LiGaO2 (Pna21): calculated and measured properties

Density: calculated: r2SCAN+U 4.21 g/cm³; r2SCANh 4.24 g/cm³; DFT (LDA) 4.4 g/cm³; DFT (r2SCAN) 4.21 g/cm³; DFT-PBE 4.04 g/cm³; r2SCAN+rVV10 4.25 g/cm³; DFT-PBEsol 4.182 g/cm³; hybrid DFT (HSE06) 4.18 g/cm³ | expt.: 4.175 g/cm³ (orthorhombic)
Volume: calculated: AM05 10.93 Å³/atom; MACE-MPA-0+D3(BJ) (machine-learned potential) 10.92 Å³/atom; hybrid DFT (HSE06) 10.78 Å³/atom; DFT-PBE 11.16 Å³/atom; PBE0 10.77 Å³/atom; DFT-PBEsol 10.79 Å³/atom; SevenNet-l3i5 (machine-learned potential) 11.24 Å³/atom; DFT (r2SCAN) 10.72 Å³/atom; DFT (LDA) 10.29 Å³/atom; MACE-MPA-0 (machine-learned potential) 11.27 Å³/atom; r2SCAN0 10.52 Å³/atom; r2SCAN+U 10.72 Å³/atom; rVV10 11.11 Å³/atom; vdW-DF2 11.51 Å³/atom | expt.: 10.75 Å³/atom (diffraction)
Static dielectric constant: calculated: DFT-PBEsol 6.975; DFT (r2SCAN) 6.6; revPBE+D3 6.92; DFT (LDA) 6.77; r2SCAN0 6.3; B3LYP 6.81; BLYP 7.45; DFT-PBE 7.31; RPBE 7.59; revPBE 7.54; PBE0 6.64; hybrid DFT (HSE06) 6.66; r2SCAN+rVV10 6.55; PBE+D3 7.01 | expt.: 8.5 (for longitudinal-wave transducer element)
Band gap: calculated: PBE+D3 3.30 eV; LAK, on the r2SCAN structure 4.12 eV; DFT (LDA) 3.34 eV; DFT-PBE 3.21 eV; QSGW with the vertex, on the r2SCAN structure 7.34 eV; PBEsol with ACBN0's U's, on the r2SCAN structure 6.24 eV; PBE0 5.81 eV; GLLB-SC, on the r2SCAN structure 6.13 eV; MS2 3.46 eV; DFT (r2SCAN) 3.97 eV; DFT-PBEsol 3.26 eV; mBJ 5.33 eV; GW (G₀W₀@r2SCAN) 6.20 eV; r2SCANh 4.90 eV | expt.: 5.6 eV (orthorhombic); 5.2 eV
Transverse speed of sound: calculated: SevenNet-0+D3(BJ) (machine-learned potential) 3.144 km/s; r2SCAN, from the elastic constants 3.46 km/s; DFT (r2SCAN) 3.46 km/s; DFT-PBEsol 3.338 km/s | expt.: 3500 m/s, or 3.5 km/s (orthorhombic, class 2mm, piezoelectrically stiffened shear mode v4D)
Electronic dielectric constant: calculated: hybrid DFT (HSE06) 2.98; B3LYP 2.99; DFT (LDA) 3.34; r2SCAN with independent particles and G0W0's gap, on the r2SCAN structure 2.79; PBE+D3 3.34; r2SCAN shifted to the HSE06 gap 2.96; RPBE 3.29; revPBE+D3 3.31; DFT (r2SCAN) 3.11; r2SCAN0 2.88; PBE0 2.98; revPBE 3.3; DFT-PBE 3.33; DFT-PBEsol 3.33 | expt.: 3.017 (along c, ellipsometry)
Lattice thermal conductivity at 300 K: calculated: Boltzmann equation in r2SCAN+rVV10 23.12 W/(m K); Boltzmann equation in r2SCAN 21.79 W/(m K); Boltzmann equation in the hybrid HSE06 19.58 W/(m K); Slack's formula on r2SCAN's elastic constants 5.29 W/(m K) | expt.: 17 W/(m K) (thermal conductivity, single crystal, 295 K, 3-omega)